Simulation summary

W4MoN5 (space group Amm2), -1% uniaxial strain along [010]
functional: PBE
electronic density of states near the Fermi level (within about 0.2 eV): 0.533 states/eV per atom
energy difference ΔE with respect to the unstrained lattice: 1.767 meV atom⁻¹
applied uniaxial stress (σ > 0 for tension): -5.527 GPa

TiMo (space group No. 25)
functional: LDA
electronic density of states near the Fermi level (within about 0.2 eV): 1.112 states/eV per atom

ZrTi3Si4 (space group Pmmm), +1% uniaxial strain along [100]
functional: PBEsol
electronic density of states near the Fermi level (within about 0.2 eV): 0.574 states/eV per atom
energy difference ΔE with respect to the unstrained lattice: 0.486 meV atom⁻¹
applied uniaxial stress (σ > 0 for tension): 1.181 GPa

ScBi2FeO6 (space group R3), +2.25% biaxial strain in the (0001) plane
functional: PBEsol+U
remark: not the ground state
net spin moment: 0.50 Bohr magnetons per atom

KFe2As2 (space group No. 139), ε_[110] = -4.5%, uniaxial
functional: MACE-MPA-0 (machine-learned potential)
energy difference ΔE with respect to the unstrained lattice: 12.68 meV atom⁻¹
applied uniaxial stress (σ > 0 for tension): -4.569 GPa

t-hafnium dioxide, ε_[100] = +1.6%, uniaxial
functional: SCAN
theoretical min. direct gap: 5.147 eV
experiment: unstrained HfO2 (monoclinic, P21/c): smallest direct gap 5.61 eV (powder, 300 K, diffuse reflectance)

GaYN2 (space group No. 156)
functional: MACE-MPA-0 (machine-learned potential)
compression modulus: 96 GPa

Co3Te4 (space group No. 227), +3% equibiaxial strain in (001), other strain components zero
functional: SevenNet-l3i5 (machine-learned potential)
energy difference ΔE with respect to the unstrained lattice: 25.26 meV atom⁻¹
average in-plane stress (tensile positive): 5.997 GPa

Mg2CdIn2SiO8 (space group No. 8), biaxially strained by +1.6% in the (001) plane
functional: r2SCAN
cell length a: 17.61 Å
unit-cell parameter b: 3.342 Å
lattice constant c: 5.816 Å
ρ_calc: 5.351 g/cm^3
mean distance to the closest neighbouring atom: 1.934 Å
minimum distance from Si to its nearest neighbors: 1.651 Å

SiSn (space group No. 166), biaxially strained by -1% in the (11-20) plane
functional: GFN1-xTB (tight binding)
remark: without LO-TO splitting
highest phonon wavenumber at q = 0 (without LO–TO splitting): 494 cm-1

BrF3 (space group Cmc21)
functional: PBE+D3(BJ)
remark: doubtful
cell length a: 5.675 Å
unit-cell parameter b: 7.941 Å
experiment: a = 5.315, b = 7.305, c = 6.624 Å (diffraction, on the paper's own axes)

ScBiFe2O6 (space group No. 146)
functional: LDA
largest on-site spin moment: 3.473 μB

Hf2SeTe3 (space group No. 156)
functional: optB88-vdW
electronic density of states near the Fermi level (within about 0.2 eV): 0.168 states/eV per atom

ScGaMgO4 (space group No. 160)
functional: SevenNet-0 (machine-learned potential)
formation energy: -2.73 eV atom⁻¹

Zr3SiO8 (space group No. 10)
functional: HSE06@PBE
theoretical min. direct gap: 4.650 eV

Ta3Nb2VN6 (space group No. 143), biaxially strained by +1.2% in the (0001) plane
functional: MACE-MPA-0 (machine-learned potential)
volume per atom: 11.2 Å3/atom

21R-carborundum, +1.6% equibiaxial strain in (10-10), other strain components zero
functional: GFN1-xTB (tight binding)
theoretical Eg: 2.10 eV
experiment: unstrained SiC (21R, R3m): band gap 2.86 eV (exciton energy gap, at 4.2 or 6 K)

L12-ordered Fe3Pt, biaxially strained by +2% in the (001) plane
functional: r2SCAN
wavenumber of the lowest-lying optical phonon at the Brillouin zone centre (negative if imaginary): 108.8 cm-1

Pt3Zn3AlPb (space group No. 38)
functional: PBE
formation energy: -0.29 eV atom⁻¹

Ti3Ni3B (space group No. 227)
functional: PBE
formation energy: -0.39 eV atom⁻¹

SnGeBi4Te8, isolated sheet, uniaxial strain of +2% parallel to the shortest primitive vector
functional: PBE
electron affinity: 3.69 eV

NbMoO4 (space group No. 65), pressurized to 2 GPa
functional: RPBE
electronic density of states near the Fermi level (within about 0.2 eV): 0.590 states/eV per atom

TaW3C2N2 (space group No. 25), biaxially strained by -1% in the (001) plane
functional: PBEsol
electronic density of states near the Fermi level (within about 0.2 eV): 0.207 states/eV per atom
energy difference ΔE with respect to the unstrained lattice: 6.181 meV atom⁻¹
average in-plane stress (tensile positive): -9.525 GPa

Ni4Si3Ge (space group No. 6), -2.25% equibiaxial strain in (010), other strain components zero
functional: PBE
mean distance to the closest neighbouring atom: 2.277 Å
minimum distance from Si to its nearest neighbors: 2.258 Å
maximum distance from Si to its first-shell neighbors: 2.702 Å